1. Gd2O3 (R-3c): DFT-r2SCAN ω_max 572 cm-1, DOS-weighted average phonon frequency ωav 278 cm-1, θD (from mean phonon frequency) 533 K, largest frequency gap in the phonon band structure 13 cm-1, E_ZPE 51.6 meV/atom, cv at 298 K 0.289 J/g·K; vs experimental value: Gd2O3 (C2/m): Debye temperature = 362 K (polycrystal, from elastic constants, sonic resonance)
2. CdZnGe₂P₄ (I4̄, tetragonal): DFT-r2SCAN ω_max 399 cm-1, maximum ωLO(Γ) 399 cm-1, DOS-weighted average phonon frequency ωav 233 cm-1, θD (from mean phonon frequency) 446 K, largest frequency gap in the phonon band structure 54 cm-1, E_ZPE 43.2 meV/atom
3. chalcopyrite LiInSe2 (I-42d): r2SCAN+rVV10 ω_max 369 cm-1, maximum ωLO(Γ) 369 cm-1, DOS-weighted average phonon frequency ωav 183 cm-1, θD (from mean phonon frequency) 350 K, largest frequency gap in the phonon band structure 103 cm-1, E_ZPE 34.0 meV/atom; vs experimental value: LiInSe2 (Pna21): Debye temperature = 265 K (calorimetric, adiabatic microcalorimetry from 2 K)
4. Aurivillius-phase SrBi₂Nb₂O₉ (Cmc2₁, orthorhombic): DFT-r2SCAN ω_max 885 cm-1, DOS-weighted average phonon frequency ωav 315 cm-1, θD (from mean phonon frequency) 604 K, largest frequency gap in the phonon band structure 0 cm-1, E_ZPE 58.5 meV/atom, cv at 298 K 0.336 J/g·K
5. Ag3SnCl2F6 (C2/m): DFT-r2SCAN (remark: may be too low, without LO-TO splitting) ω_max 554 cm-1
6. K₃Ag₃As₂ (R3̄m, rhombohedral): r2SCAN+rVV10 ω_max 252 cm-1, maximum ωLO(Γ) 252 cm-1, DOS-weighted average phonon frequency ωav 112 cm-1, θD (from mean phonon frequency) 214 K, largest frequency gap in the phonon band structure 0 cm-1, E_ZPE 20.7 meV/atom
7. Tl₂Au₄S₃ (Pmmn, orthorhombic): DFT-r2SCAN ω_max 364 cm-1, DOS-weighted average phonon frequency ωav 136 cm-1, θD (from mean phonon frequency) 261 K, largest frequency gap in the phonon band structure 86 cm-1, E_ZPE 25.3 meV/atom, cv at 298 K 0.164 J/g·K
8. ZrSe₂S (P2₁/m, monoclinic): r2SCAN+rVV10 ω_max 356 cm-1, maximum ωLO(Γ) 356 cm-1, DOS-weighted average phonon frequency ωav 180 cm-1, θD (from mean phonon frequency) 346 K, largest frequency gap in the phonon band structure 8 cm-1, E_ZPE 33.6 meV/atom
9. MnSc2Se4 (C2/m): DFT-r2SCAN ω_max 311 cm-1, maximum ωLO(Γ) 308 cm-1, DOS-weighted average phonon frequency ωav 157 cm-1, θD (from mean phonon frequency) 300 K, largest frequency gap in the phonon band structure 0 cm-1, E_ZPE 29.1 meV/atom
10. Ca₃TeS₂ (P3̄m1, trigonal): r2SCAN+rVV10 ω_max 321 cm-1, maximum ωLO(Γ) 321 cm-1, DOS-weighted average phonon frequency ωav 175 cm-1, θD (from mean phonon frequency) 335 K, largest frequency gap in the phonon band structure 0 cm-1, E_ZPE 32.5 meV/atom
11. Pb₃Mg₃(TeO₆)(PO₄)₂ (P321, trigonal): DFT-r2SCAN ω_max 1108 cm-1, maximum ωLO(Γ) 1102 cm-1, DOS-weighted average phonon frequency ωav 402 cm-1, θD (from mean phonon frequency) 772 K, largest frequency gap in the phonon band structure 193 cm-1, E_ZPE 74.8 meV/atom
12. AgAlSe₂ (P3m1, trigonal): DFT-r2SCAN ω_max 385 cm-1, maximum ωLO(Γ) 385 cm-1, DOS-weighted average phonon frequency ωav 152 cm-1, θD (from mean phonon frequency) 292 K, largest frequency gap in the phonon band structure 13 cm-1, E_ZPE 28.3 meV/atom
13. MnFe₂Sb₂(PO₄)₆ (R3̄, rhombohedral): r2SCAN+U ω_max 1287 cm-1, maximum ωLO(Γ) 1283 cm-1, DOS-weighted average phonon frequency ωav 498 cm-1, θD (from mean phonon frequency) 955 K, largest frequency gap in the phonon band structure 280 cm-1, E_ZPE 92.5 meV/atom
14. SrCdB2O5 (C2/c): DFT-r2SCAN ω_max 1453 cm-1, maximum ωLO(Γ) 1441 cm-1, DOS-weighted average phonon frequency ωav 498 cm-1, θD (from mean phonon frequency) 955 K, largest frequency gap in the phonon band structure 162 cm-1, E_ZPE 92.6 meV/atom
15. ordered Hg₀.₅Zn₀.₅Se (I4̄2d, tetragonal): r2SCAN+rVV10 ω_max 237 cm-1, maximum ωLO(Γ) 237 cm-1, DOS-weighted average phonon frequency ωav 129 cm-1, θD (from mean phonon frequency) 247 K, largest frequency gap in the phonon band structure 0 cm-1, E_ZPE 23.9 meV/atom
16. BiSbSe3 (Pnma): r2SCAN+rVV10 ω_max 207 cm-1, maximum ωLO(Γ) 207 cm-1, DOS-weighted average phonon frequency ωav 108 cm-1, θD (from mean phonon frequency) 207 K, largest frequency gap in the phonon band structure 0 cm-1, E_ZPE 20.1 meV/atom
17. inverse spinel MgIn₂O₄ (Imma, orthorhombic): DFT-r2SCAN ω_max 669 cm-1, DOS-weighted average phonon frequency ωav 344 cm-1, θD (from mean phonon frequency) 660 K, largest frequency gap in the phonon band structure 20 cm-1, E_ZPE 64.0 meV/atom, cv at 298 K 0.428 J/g·K
18. MgAl₂Se₄ (I4̄2m, tetragonal): r2SCAN+rVV10 ω_max 439 cm-1, maximum ωLO(Γ) 439 cm-1, DOS-weighted average phonon frequency ωav 208 cm-1, θD (from mean phonon frequency) 399 K, largest frequency gap in the phonon band structure 79 cm-1, E_ZPE 38.7 meV/atom
19. Be₂PN₃ (Cmc2₁, orthorhombic): DFT-r2SCAN ω_max 1200 cm-1, maximum ωLO(Γ) 1200 cm-1, DOS-weighted average phonon frequency ωav 654 cm-1, θD (from mean phonon frequency) 1255 K, largest frequency gap in the phonon band structure 12 cm-1, E_ZPE 121.7 meV/atom
20. Ga-1212 (Sr₂YCu₂GaO₇): DFT-r2SCAN ω_max 706 cm-1, maximum ωLO(Γ) 701 cm-1, DOS-weighted average phonon frequency ωav 297 cm-1, θD (from mean phonon frequency) 570 K, largest frequency gap in the phonon band structure 0 cm-1, E_ZPE 55.3 meV/atom
21. SrMg₂F₆ (P3̄1m, trigonal): DFT-r2SCAN ω_max 579 cm-1, maximum ωLO(Γ) 579 cm-1, DOS-weighted average phonon frequency ωav 287 cm-1, θD (from mean phonon frequency) 550 K, largest frequency gap in the phonon band structure 0 cm-1, E_ZPE 53.3 meV/atom
22. KPb₂Br₅ (I4/mcm, tetragonal): r2SCAN+rVV10 ω_max 157 cm-1, maximum ωLO(Γ) 155 cm-1, DOS-weighted average phonon frequency ωav 81 cm-1, θD (from mean phonon frequency) 156 K, largest frequency gap in the phonon band structure 0 cm-1, E_ZPE 15.1 meV/atom
23. olivine-type Li₂ZnI₄: r2SCAN+rVV10 ω_max 281 cm-1, maximum ωLO(Γ) 281 cm-1, DOS-weighted average phonon frequency ωav 117 cm-1, θD (from mean phonon frequency) 224 K, largest frequency gap in the phonon band structure 31 cm-1, E_ZPE 21.7 meV/atom
24. Sr2Pt3O8 (R-3m): DFT-r2SCAN ω_max 659 cm-1, maximum ωLO(Γ) 658 cm-1, DOS-weighted average phonon frequency ωav 364 cm-1, θD (from mean phonon frequency) 699 K, largest frequency gap in the phonon band structure 15 cm-1, E_ZPE 67.7 meV/atom